| compound | space group | case | functional | remark | result | experiment |
|---|---|---|---|---|---|---|
| CaMnSb2 | I4/mmm, #139 | under 8 GPa | r²SCAN | - | magnetic moment 0.00 μ_B/atom | - |
| YScAl2N4 | Pmm2 | -3% biaxial strain in the (001) plane, other dimensions held | LDA | doubtful | CBM effective mass 0.31 m_0 | - |
| C3Ge | P-4m2, #115 | - | PBE | - | G_Hill 225.9 GPa; E_Hill 521.0 GPa; stiffness matrix element C11 554.9 GPa; stiffness matrix element C12 34.11 GPa; stiffness matrix element C13 122.6 GPa | - |
| Al7As6Ga2P3 | Cm, #8 | -1.5% [100] uniaxial strain | PET-OMAD-S (machine-learned potential) | - | elastic strain energy 1.576 meV/atom; uniaxial normal stress (compression negative) -1.513 GPa | - |
| Cr2HfN4W | P3m1, #156 | lattice fixed to that of Cr2WMoN4 | PBEsol | doubtful | nearest-neighbor distance averaged over all atoms 2.052 angstrom; average of the 6 shortest interatomic distances from the Hf site 2.244 angstrom | - |
| CuI (copper monoiodide) | P4/nmm, #129 | -1% [110] uniaxial strain | PBE0 | - | theoretical E_g 3.46 eV | unstrained CuI (γ, F-43m): band gap = 3.1 eV (direct) |
| ReB2-type RuB2 | P63/mmc | - | r²SCAN | - | V/N 8.9 Å^3/atom | RuB2 (Pmmn): volume = 8.97 Å³/atom (diffraction) |
| GeO8Si2Ti | P3m1, #156 | - | PBEsol | - | CBM effective mass 4.17 m_0 | - |
| anosovite-type tritantalum pentanitride | - | under biaxial strain of -3.6% in the (001) plane | PBE | - | theoretical E_g 1.01 eV | - |
| ordered Mo0.375W0.625N | C2/m, #12 | -2.4% [001] uniaxial strain | TPSS | - | electronic DOS in a window of about ±0.4 eV centered on the Fermi energy 0.404 states/eV per atom; elastic strain energy 12.84 meV/atom; uniaxial normal stress (compression negative) -16.55 GPa | - |
| CaC2-type barium dioxide | - | +3% [110] uniaxial strain | PBEsol | - | V/N 16.7 Å^3/atom | unstrained BaO2 (I4/mmm): volume = 16.52 Å³/atom (diffraction) |
| HfNi4Si4Zr | Cmmm, #65 | - | r²SCAN | - | electronic DOS in a window of about ±0.2 eV centered on the Fermi energy 0.497 states/eV per atom | - |
| HgSeSnTe | P4/mmm, #123 | - | PBEsol | - | electronic DOS in a window of about ±0.2 eV centered on the Fermi energy 0.404 states/eV per atom; average v_F 6.252 10⁵ m/s | - |
| SiCN2H5BrCl2 | Pmm2, #25 | under 1 GPa | rev-vdW-DF2 | - | CBM effective mass 0.30 m_0 | - |
| ordered CdSe0.5Te0.5 | P3m1, #156 | under biaxial strain of -0.5% in the (11-20) plane | PET-MAD-S 1.6 (machine-learned potential) | without LO-TO splitting | maximum zone-center phonon frequency (no LO-TO splitting) 171 1/cm | - |
| WV3O8 | Pmmm | +6.75% shear strain between [010] and [001] | rSCAN | - | magnetic moment 0.35 μ_B/atom | - |
| AsS3Tl3 | R3m, #160 | under 1 GPa | PBE | - | theoretical smallest valence-to-conduction band gap at the same k-point 0.923 eV | - |
| In5As2Sb3 | I-4m2 | - | PBE | - | V/N 33.7 Å^3/atom | - |
| O3-type sodium thiochromite | R-3m, #166 | under biaxial strain of -3% in the (0001) plane | PBE | - | V/N 17.5 Å^3/atom | unstrained NaCrS2 (R-3m): volume = 17.77 Å³/atom (300 K, diffraction) |
| In4Ga2N3As3 | Cm | - | PET-OMAD-S (machine-learned potential) | without LO-TO splitting | maximum zone-center phonon frequency (no LO-TO splitting) 477 1/cm | - |
| Ag2Al3Cu2 | I4mm, #107 | under biaxial strain of -0.5% in the (001) plane | PBEsol | - | V/N 14.4 Å^3/atom | - |
| trigonal tellurium | P3_121, #152 | - | PBEsol+D3 | doubtful | G_Hill 30.33 GPa; E_Hill 75.13 GPa; stiffness matrix element C11 74.72 GPa; stiffness matrix element C12 15.60 GPa; stiffness matrix element C13 43.85 GPa; stiffness matrix element C33 99.79 GPa | shear modulus = 16 GPa (trigonal), Young's modulus = 41 GPa, C11 = 34.4 GPa (single crystal), C12 = 9 GPa (single crystal, 293 K, ultrasonic), C13 = 24.9 GPa (trigonal, single crystal, 298 K), C33 = 71 GPa (single crystal) |
| Ca2N2W | C2/m, #12 | - | LDA | - | electronic DOS in a window of about ±0.2 eV centered on the Fermi energy 0.409 states/eV per atom | - |
| sinoite (disilicon dinitride oxide) | - | under 5 GPa | PBE | without LO-TO splitting | maximum zone-center phonon frequency (no LO-TO splitting) 1056 1/cm | - |
| NiSe (nickel monoselenide) | F-43m, #216 | - | PET-OMat-S (machine-learned potential) | - | K_0 86 GPa | - |
| C3Nb2W | P-3m1, #164 | under biaxial strain of -2% in the (0001) plane | PBE | - | V/N 10.7 Å^3/atom | - |
| ordered Sc0.5In0.5N | P4/mmm, #123 | under 3 GPa | PBE | - | lowest Γ-point phonon frequency excluding acoustic modes (imaginary reported as negative) 148.9 1/cm | - |
| Cs2NiO2 | I4/mmm, #139 | under biaxial strain of -0.8% in the (001) plane | PBEsol | - | maximum site-projected spin moment 1.180 Bohr magnetons; elastic strain energy 0.546 meV/atom; average in-plane stress (σ_xx + σ_yy)/2 (tensile > 0) -0.342 GPa | - |
| AlGaIn2O6 | P-6m2, #187 | - | SevenNet-l3i5 (machine-learned potential) | - | K_0 171 GPa | - |
| ordered Sn0.5Si0.5O2 | I-4, #82 | - | PBE0@PBE | - | theoretical E_g 5.69 eV | - |
| CdZn2 | P6/mmm, #191 | - | revPBE | doubtful | average v_F 12.93 10⁵ m/s | - |
| ordered Hf0.75Zr0.25O2 | Amm2, #38 | - | r²SCAN | - | V/N 11.0 Å^3/atom | - |